DFT results

As measured, AlPO4 (phase not stated) has an optical gap of 8.1 eV.
Task: estimate the DFT-HSE06 result for AlVO4-type AlPO4.
Answer: computed minimum direct energy gap 7.86 eV and computed band gap in the presence of spin-orbit coupling 7.70 eV

Measurements on AgInW2O8 (P2/c) find a band gap of 3.12 eV (nanostructure, UV-vis diffuse reflectance).
Q: What does DFT-HSE06 give for AgInW2O8 (space group No. 13)?
A: The computed minimum direct energy gap is 3.62 eV, the computed band gap in the presence of spin-orbit coupling is 3.46 eV and the computed spin-orbit-corrected direct band-gap energy is 3.54 eV.

Q: What does DFT-HSE06 give for Ba2BiO4 (space group C2)?
A: The computed minimum direct energy gap is 1.38 eV, the computed band gap in the presence of spin-orbit coupling is 0.61 eV and the computed spin-orbit-corrected direct band-gap energy is 1.35 eV.

Q: What does DFT-HSE06 give for C15H9F5N2O3 (space group P-1)?
A: The computed minimum direct energy gap is 3.54 eV and the computed band gap in the presence of spin-orbit coupling is 3.51 eV.

When CsI3 (Pnma) is measured, the band gap is 1.79 eV (single crystal).
Q: What does DFT-HSE06 give for CsI3 (space group No. 62)?
A: The computed minimum direct energy gap is 2.76 eV, the computed band gap in the presence of spin-orbit coupling is 2.48 eV and the computed spin-orbit-corrected direct band-gap energy is 2.50 eV.

Task: estimate the DFT-HSE06 result for Rb2IrCl6 (space group No. 225).
Answer: computed minimum direct energy gap 1.41 eV

Task: estimate the DFT-r2SCAN result for melilite-type Na2ZnV2O7.
Answer: computed minimum direct energy gap 3.59 eV

Q: What does DFT-HSE06 give for K2Cu2Te5 (space group No. 63)?
A: The computed minimum direct energy gap is 0.44 eV, the computed band gap in the presence of spin-orbit coupling is 0.28 eV and the computed spin-orbit-corrected direct band-gap energy is 0.39 eV.